DFT results

Calculations on Ga3AlN2Sb2 (Pmm2, No. 25) with PBE+D3(BJ) (remark: doubtful: it includes the strain energy of another functional's geometry) yield an energy of formation of 0.0 eV/atom. Calculations on CuAl2-type Ta2Ni (I4/mcm) with PET-OMat-S (machine-learned potential) yield a volume of 16 Å³/atom. In the lab, it shows a volume of 15.55 Å³/atom (diffraction). With rev-vdW-DF2, we obtain for B2NP (P-6m2, No. 187) an energy of formation of 0.1 eV/atom. Calculations on SnSrTi2O6 (P4/mmm) with DFT-r2SCAN yield a hole mass (harmonic mean over directions) of 0.461 m_e. With PET-OMAD-S (machine-learned potential), we obtain for HfTi7N8 (P2/m, No. 10) (-1.5% biaxial strain in the (100) plane, other dimensions held) an energy relative to the unstrained cell of 9.300 meV/atom and a mean in-plane stress, positive in tension of -10.78 GPa. With DFT-PBE, we obtain for Cu6SnGe (Pmm2, No. 25) (+3% uniaxial strain along [001]) (remark: doubtful) an energy relative to the unstrained cell of 2.594 meV/atom. Calculations on CaMg2Bi2 (P-3m1) (+3% uniaxial strain along [0001], other dimensions held) with DFT-PBEsol yield a hole mass (harmonic mean over directions) of 0.101 m_e, an energy relative to the unstrained cell of 4.624 meV/atom and a uniaxial stress, positive in tension of 1.770 GPa. Experimentally, unstrained CaMg2Bi2 (P-3m1) has a hole mass of 0.46 m_e (single crystal, density-of-states mass from room-temperature Seebeck and Hall data). With DFT-PBE, we obtain for CuRu3Al2 (P-3m1, No. 164) (on the lattice of NbRu3Al2) a resistivity times mean free path, ρλ (along c) of 9.631 10⁻¹⁶ Ω m². With DFT-r2SCAN, we obtain for CsCl-type ruthenium aluminide a theoretical band gap of 0.0 eV. As measured, it has a band gap of 0 eV (metallic, no gap). With DFT-PBEsol, we obtain for Na2AgScF6 (Fm-3m, No. 225) a density of 3.211 g/cm³, a mean distance to the nearest neighbour of 2.239 Å, a lattice constant a of 8.650 Å and a mean distance from the Ag site to its 6 nearest neighbours of 2.334 Å. Calculations on rhombohedral Sb2Se3 (R-3m) with PET-OMat-S+D3(BJ) (machine-learned potential) (remark: without LO-TO splitting) yield a top optical phonon of 208 cm-1. In experiments on Sb2Se3 (Pnma), the highest zone-centre phonon is 213 cm⁻¹ (at 300 K, by Raman spectroscopy, on a single crystal). With DFT-r2SCAN, we obtain for W3Ag (P2/m, No. 10) (remark: doubtful: it includes the strain energy of another functional's geometry) an energy of formation of 0.5 eV/atom.